Computed values

When Sb4Se3Te3 (space group C2/m) is calculated with rev-vdW-DF2, the mean interlayer distance is 9.841 Å. We ran PET-OMat-S (machine-learned potential) on a neutral Al vacancy (site 3 of 4) in Al4N3P (space group Pm) (under +1.5% of biaxial strain in the (001) plane (on the ordered crystal's own axes), 32-atom cell, from the pure elements) and found that its formation enthalpy is 4.79 eV. We ran r²SCAN on the neutral V_Al defect in GaAlO3 (space group R32) (supercell of 40 atoms) and found that its calculated maximum gap around the Fermi energy is 4.224 eV and its calculated gap between the highest occupied and lowest unoccupied levels is 0.171 eV. As measured, GaAlO3 (alloy, R-3c) has a band gap of 6.45 eV (film, XPS energy-loss onset). When the neutral V_Ru defect (site 1 of 3) in Ru5Pt (space group P-6m2) (Ru-rich chemical potentials, 24 atoms per supercell, biaxial ε∥ = +1.5% in (0001)) is calculated with PBE, the formation enthalpy is 2.25 eV. We ran WC on the neutral V_Ti defect in TiSi (space group Cmmm) (supercell of 32 atoms) and found that its average DOS within approximately ±0.4 eV of the Fermi level is 0.656 states/eV per atom. We ran PBEsol on Sc2GeSiO7 (space group Cm) and found that its bulk modulus B is 148 GPa. When PtPd2NiSi3Ge (space group Pm) is calculated with PBE (remark: doubtful: it includes the strain energy of another functional's geometry), the energy relative to the composition-weighted average of PtPd2NiGe4 and PtPd2NiSi4 in their Pm forms is -0.058 meV atom⁻¹. When Ga substituting for Sn (site 1 of 2) in Ba2SrSn3O9 (space group P4/mmm) (1 in 6) is calculated with PBEsol (remark: doubtful: the moment doesn't fit the electron count, so bands are partly filled on this k-mesh), the total magnetic moment per cell is 0.809 μB and the largest on-site spin moment is 0.115 μB. When Ga substituting for Si in WSiC2 (space group R3m) (1 in 7) is calculated with LDA, the average DOS within approximately ±0.4 eV of the Fermi level is 0.372 states/eV per atom. When Sr2CaPbO (space group P4/mmm) is calculated with HSE06 (remark: doubtful: it includes the strain energy of another functional's geometry), the energy relative to the composition-weighted average of Sr3PbO and Ca3PbO in their Pm-3m forms is 15.52 meV atom⁻¹. We ran PBEsol on orthorhombic Ag3Sn and found that its average DOS within approximately ±0.2 eV of the Fermi level is 0.273 states/eV per atom. When a sheet of In2TeSe (space group R3m) (3-layer) is calculated with PBE+D3 (remark: doubtful), the valence band maximum below the vacuum level is 5.33 eV. When brezinaite (Cr3S4) (space group C2/m) is calculated with PBE, the mean atomic volume is 16.9 Å³ per atom. In the lab, Cr3S4 (C2/m) shows a volume of 15.71 Å³/atom (diffraction). When the Na_Li defect (3-fold site) in Li2HfWO6 (space group R3) (1/8 substitution) is calculated with PBE, the calculated maximum gap around the Fermi energy is 2.944 eV and the calculated gap between the highest occupied and lowest unoccupied levels is 2.944 eV. We ran PBEsol on the neutral V_Au defect (2-fold site) in mixed-valence perovskite CsAuCl3 (supercell of 30 atoms) and found that its calculated maximum gap around the Fermi energy is 1.234 eV and its calculated gap between the highest occupied and lowest unoccupied levels is 0.000 eV. We ran HSE06@PBE on Mg3Cd2O5 (space group Immm) and found that its calculated Eg^dir is 3.427 eV. When trirutile-type MgTa2O6(001) (slab thickness = 9.3 Å) is calculated with HSE06@PBE, the EA is 4.29 eV. We ran LDA on the N_O defect (site 1 of 3) in HfGe3O8 (space group Cmmm) (x_N = 12.5%) and found that its total magnetic moment per cell is 1 μB and its largest on-site spin moment is 0.748 μB. When Al3Sb2P(100) (space group I-4m2) (slab thickness = 8.5 Å) is calculated with HSE06, the EA is 3.96 eV. When Co2Pd(110) (space group I4/mmm) (slab thickness = 9.4 Å) is calculated with MEAM (force field), the γ_surf is 2.15 J/m2. We ran r²SCAN on the Sn_Ga defect (site 1 of 3) in Cu4InGa3O8 (space group P2/m) (1/6 substitution) and found that its ΔE_sub is 2.31 eV. When a (010) film of CdHg2Te3 (~14 Å slab cut parallel to {110} of the cubic parent structure, with S occupying the outermost Te sites) is calculated with PBEsol, the average nearest-neighbor distance ⟨dNN⟩ is 2.663 Å, the thickness between the outermost atoms is 11.02 Å and the separation between a replacement atom and the closest atom in the rest of the thin film is 2.506 Å. We ran r²SCAN on Na3LiH4 (space group Pm-3m) and found that its bulk modulus B is 27 GPa. We ran PW91 on Sb2SSeTe (space group P-1) and found that its calculated gap between the highest occupied and lowest unoccupied levels is 0.000 eV. When the (010) surface of Hf2Ti2CN (space group Cmmm) (11.4 Å film) is calculated with SevenNet-l3i5 (machine-learned potential), the γ_surf is 1.62 J/m2. We ran r²SCAN on the Sn_Bi defect in zinc-blende GaBi (1/16 substitution) and found that its length of lattice vector a is 6.336 Å, its average nearest-neighbor distance at the 4-coordinate dopant site is 2.637 Å and its change in cell volume per atom is -0.807 %. We ran PBEsol on LaBi2 (space group Cmce) and found that its length of lattice vector a is 6.554 Å, its lattice parameter b is 6.454 Å, its length of lattice vector c is 18.05 Å, its mass density is 9.690 g/cm3, its average nearest-neighbor distance ⟨dNN⟩ is 3.194 Å and its shortest interatomic distance is 3.086 Å. When the neutral V_Si defect in willemite-II Si3N4 (Si-rich case, periodic cell with 28 atoms) is calculated with PBE (remark: doubtful: it includes the strain energy of another functional's geometry), the formation enthalpy is 9.98 eV. When TaWS4 (space group P-6m2) is calculated with rev-vdW-DF2, the length of lattice vector a is 3.245 Å and the length of lattice vector c is 12.27 Å. We ran r2SCAN+rVV10 on the (001) surface of wolframite-type ScNbO4 (space group P2/c) (10.1 Å film) and found that its EA is 3.57 eV. When GaAs(110) (slab thickness = 22.0 Å) is calculated with HSE06@PBE, the calculated Eg is 1.47 eV. When bulk GaAs (sphalerite, F-43m) is measured, the band gap is 1.43 eV (at Γ). We ran PBE on ZrS2(001) (space group P21/c) (slab thickness = 15.6 Å) (remark: doubtful: it includes the strain energy of another functional's geometry) and found that its γ_surf is 0.79 J/m2.